Ni4Cu4GaAl7 (P-43m) | r2SCAN | volume 12.3 Å³ per atom
CsCl-type MgRh (Pm-3m), (210) surface | r2SCAN | work function 4.00 eV
Ga2InO3N (Ima2, No. 46) | HSE06 | formation energy -1.30 eV per atom
Sn2Mg4Te3I6 (P-3m1, No. 164) | r²SCAN+rVV10 | density 4.97 g/cm³ | energy above competing phases 29 meV/atom | cohesive energy 2.95 eV/atom
Al8Cu3Ni (Pm-3m, No. 221) | r2SCAN | formation energy -0.28 eV per atom
ordered GaTe0.5Se0.5 (R3m, No. 160), interstitial hydrogen atom (H_i) | the study of a defect (r²SCAN+rVV10, against HSE06's band edges) | defect's formation energy in mid-gap, under the growth that favours it 1.48 eV
Al2TaTi (211) (P4/mmm, No. 123) | r2SCAN | work function 4.12 eV
Cd2SbBr2 (P21/c) | r2SCAN | formation energy -0.65 eV per atom
Mg3Se2S (Immm) | r²SCAN+rVV10 | density 3.78 g/cm³ | energy above competing phases 11 meV/atom | cohesive energy 3.85 eV/atom
TaAuCuAgTe4 (001) (P-42m, No. 111) | r²SCAN+rVV10 (remark: may be polar) | surface energy 0.52 J/m²
chalcopyrite lithium gallium telluride | r2SCAN | bulk modulus 30 GPa
W7Ti2CsSi18N36 (P-6m2, No. 187) | r2SCAN | shear modulus 43 GPa | Young's modulus 108 GPa
La2O3 (P21/m) | r2SCAN | density 5.47 g/cm³ | energy above competing phases 94 meV/atom | cohesive energy 6.87 eV/atom [lab value: La2O3 (P-3m1): cohesive energy = 7.03 eV per atom (with the zero-point motion left in, extrapolated to 0 K, from enthalpies of formation and atomisation); La2O3 (hexagonal, P-3m1): density = 6.51 g/cm³ (X-ray)]
V3Sr2O9 (Cc, No. 9) | r²SCAN+U | shear modulus 40 GPa | Young's modulus 104 GPa
In25Se24 (C2/m, No. 12) | r²SCAN+rVV10 | elongation of the equilibrium shape 1.01 | flatness of the equilibrium shape 3.74 | share of the equilibrium shape on its main form of face 66 % | mean surface energy of the equilibrium shape 0.25 J/m² | formation energy of a 5 nm particle -0.523 eV per atom | sphericity of the equilibrium shape 0.68
CuBi6Ag5Cs12Br36 (C2/m, No. 12) | HSE06 | net magnetic moment 0.00 μB per atom
Ra3Sn2Te6 (R-3c) | HSE06 | calculated least direct gap 1.83 eV | calculated band gap with spin-orbit coupling 1.48 eV | density 5.64 g/cm³ | energy above competing phases 38 meV/atom
Sn8In31BiS32 (R3, No. 146) | HSEsol | formation energy -0.57 eV per atom
CdP8N14 (Cmce, No. 64), interstitial hydrogen atom (H_i) | the study of a defect in DD-RSH-CAM (with r²SCAN+rVV10's lattice and size correction) | formation energy of interstitial H⁺ at the valence-band top, from H2 gas, by DD-RSH-CAM -1.73 eV
Cu12K3RbSe8 (Pm, No. 6) | r2SCAN | electronic permittivity by r2SCAN 8.28
Th3Ba2Na3F18 (Im-3m, No. 229) | r2SCAN | density 5.81 g/cm³ | energy above competing phases 10 meV/atom | cohesive energy 5.59 eV/atom
W3FeB3 (Cmcm), (113) surface | r2SCAN | surface energy 3.02 J/m²
HgCd3Te4 (P-43m) | r²SCAN+rVV10 | density 6.28 g/cm³ | energy above competing phases 4 meV/atom | cohesive energy 2.27 eV/atom
Ti2SrO5 (Pbam, No. 55) | r2SCAN | calculated least direct gap 3.11 eV
LaSrSiO3N (001) (Pnma, No. 62) | r2SCAN | surface energy 1.13 J/m²
LiGaSe2 (I-42d), (110) surface | r²SCAN+rVV10 | ionization potential 6.27 eV
KCa2PdSbO6 (C2/c) | r²SCAN+rVV10 | mean surface energy of the equilibrium shape 1.03 J/m² | share of the equilibrium shape on its main form of face 44 % | flatness of the equilibrium shape 1.12 | elongation of the equilibrium shape 1.41 | sphericity of the equilibrium shape 0.90 | formation energy of a 5 nm particle -2.004 eV per atom
Al4C3 (R-3c) | r2SCAN | volume 11.9 Å³ per atom [lab value: Al4C3 (R3m): volume = 11.39 Å³/atom (diffraction)]
GeNb6O16 (C2/c) | r2SCAN | formation energy -2.75 eV per atom
Ce4Si3 (I-43d, No. 220) | r²SCAN+rVV10 | bulk modulus 44 GPa
Be6KIBr12 (4-3-11) (R-3, No. 148) | r²SCAN+rVV10 | adsorption energy of CO by the try's functional -0.86 eV | length of the adsorbed CO's bond 1.123 Å
HfAl2Ge (I4/mmm), (112) surface | r2SCAN | surface energy 1.09 J/m²